Computed values

PBE+D3(BJ) run on TaTiS2Se2 (C2/m) finished: mean interlayer distance = 5.881 Å
PBEsol run on CuCo2BiO4 (P-1), manganese dopant on a copper site (Mn_Cu), substituted fraction x = 1/4 finished: D(E) averaged from about 0.4 eV below to about 0.4 eV above E_F = 0.349 states/eV per atom, DOS spin polarization near E_F = 0.41 %, total spin magnetic moment of the cell = 3.373 μB, largest atomic spin magnetic moment = 2.963 μB
PBE+D3 run on ordered Ga0.75Al0.25Sb (Pmm2), tin dopant on an antimony site (Sn_Sb) (next to 2 Al and 2 Ga), substituted fraction x = 1/16 (remark: doubtful: it includes the strain energy of another functional's geometry) finished: substitutional energy = 0.72 eV
PBE+D3(BJ) run on NbW3S8 (Pmm2), neutral niobium-on-tungsten antisite (Nb_W) (site 3 of 3), supercell of 24 atoms finished: average outward relaxation of the first-neighbor shell around the defect = 0.028 Å, maximum change in position of a host atom = 0.031 Å
HSEsol run on ordered Cd0.5Mg0.5S (P3m1) finished: calculated widest band gap in the vicinity of the Fermi level = 2.894 eV, calculated energy gap between occupied and unoccupied states = 2.894 eV
HSE06@PBE run on TlI (Cmcm), sheet, 1 layer finished: electron affinity (EA) = 2.28 eV; vs experiment: TlI (Cmcm): electron affinity 3 eV (p-type)
PBE run on ordered Al0.75In0.25Sb (P-43m), neutral aluminum-on-antimony antisite (Al_Sb), supercell of 32 atoms (remark: doubtful) finished: total spin magnetic moment of the cell = 0.167 μB, largest atomic spin magnetic moment = 0.007 μB
r²SCAN run on parascandolaite (KMgF3), copper dopant on a magnesium site (Cu_Mg), doped with 25% copper finished: a-axis length = 3.985 Å, average distance from the dopant site to its 6 nearest neighbors = 2.017 Å, atomic volume change ΔΩ/Ω_0 = 1.087 %
GFN1-xTB (tight binding) run on ordered Al0.25Ga0.75As0.75P0.25 (R3m) finished: energy relative to the composition-weighted average of AlGa3P4 and AlGa3As4 in their P-43m forms = -16.10 meV per atom
PBE run on rosiaite-type SrSb2O6 (11-20) surface, t_film = 8.1 Å finished: electron affinity (EA) = 5.16 eV
PBEsol run on Ni2GeSi (Pmc21), (010) surface, 16.9 Å film finished: WF = 4.44 eV
HSE06@PBE run on BiOBr, sheet finished: electron affinity (EA) = 4.43 eV
PBEsol run on BaBiO2Br (I4mm) finished: a-axis length = 4.058 Å, lattice constant c = 13.45 Å, theoretical density = 6.872 g/cm3, mean nearest-neighbour (NN) spacing = 2.545 Å, shortest interatomic distance = 2.245 Å
PBE run on TiPtSi (Pnma), (001) surface, 14.8 Å film finished: mean nearest-neighbour (NN) spacing = 2.487 Å, film thickness measured between the outermost atomic centers = 13.30 Å, shortest interatomic distance = 2.389 Å
RPBE run on zinc blende AlN (110) surface, t_film = 6.2 Å finished: ionisation energy = 5.69 eV; vs experiment: AlN (P63mc): ionisation energy 9.5 eV (air-exposed epitaxial film, unchanged after sputter and anneal, synchrotron ARUPS)
r²SCAN run on Rh3Co7 (P3m1), iron dopant on a cobalt site (Fe_Co) (site 2 of 7), doped with 14.3% iron finished: a-axis length = 2.610 Å, lattice constant c = 20.39 Å, average distance from the dopant site to its 12 nearest neighbors = 2.537 Å, atomic volume change ΔΩ/Ω_0 = 1.228 %
r²SCAN run on orthorhombic OsB2 (Pmmn), neutral hydrogen interstitial (H_i), supercell of 24 atoms finished: D(E) averaged from about 0.4 eV below to about 0.4 eV above E_F = 0.213 states/eV per atom
vdW-DF run on Ta2WMo (C2/m), Bi substituting for W, 12.5% Bi finished: D(E) averaged from about 0.4 eV below to about 0.4 eV above E_F = 0.711 states/eV per atom
PBE run on CaMg2N2 (P-3m1) finished: static dielectric constant = 18.6
RPBE run on Ga4Sb3Bi (P-4m2), S substituting for Sb (site 2 of 2), 1 in 12 (remark: doubtful: it includes the strain energy of another functional's geometry) finished: substitutional energy = -0.04 eV
LDA run on Janus SnSSe, sheet, number of layers: 3 finished: cleavage energy E_cl = 0.20 J/m²
PBEsol run on Nb4V2C3N3 (100) surface (C2/m), t_film = 13.7 Å finished: WF = 3.96 eV
PBE run on ordered Hf0.5Zr0.5O2 (100) surface (Pmmn), t_film = 3.6 Å finished: electron affinity (EA) = 2.60 eV
SevenNet-0 (machine-learned potential) run on ordered Hf0.5Ti0.5O2 (Pmc2_1), neutral titanium vacancy (V_Ti), 24-atom cell, chemical potentials of the pure elements (remark: doubtful) finished: E_form = 15.20 eV
r²SCAN run on Cd2ZnSSe2 (100) surface (I-4m2), t_film = 4.2 Å finished: specific surface energy = 0.34 J/m²
PBE run on ordered TiSnTe0.5S1.5Se2, sheet finished: mean nearest-neighbour (NN) spacing = 2.546 Å, geometric thickness (center to center of the outermost atoms) = 3.443 Å, a-axis length = 7.257 Å, b = 13.22 Å, mean interatomic distance between sulfur and its 2 nearest neighbouring atoms = 2.444 Å, mean interatomic distance between tellurium and its 2 nearest neighbouring atoms = 2.877 Å
PBEsol run on ZrTiTe2P, sheet finished: formation energy = -1.02 eV/atom
r²SCAN run on rock-salt RbBr (Fm-3m), neutral Li interstitial, 32-atom cell, Br-rich (remark: doubtful) finished: E_form = 1.50 eV
PBEsol run on TiTaO4 (100) surface (I-4m2), t_film = 7.9 Å (remark: doubtful: it includes the strain energy of another functional's geometry) finished: specific surface energy = 0.82 J/m²
PBEsol run on PdCoO2 delafossite (11-20) surface, t_film = 8.6 Å finished: WF = 4.63 eV; vs experiment: PdCoO2 (R-3m): work function 7.8 eV (single crystal, (0001) face, scanning tunnelling microscopy)
PBEsol run on ordered SnS0.5Se0.5 (11-20) surface (R-3m), t_film = 8.3 Å finished: ionisation energy = 4.56 eV
PBE+D3(BJ) run on beta-Ge3N4 (P6_3/m), neutral lithium interstitial (Li_i), N-rich limit, 28-atom supercell (remark: doubtful: it includes the strain energy of another functional's geometry) finished: E_form = 0.56 eV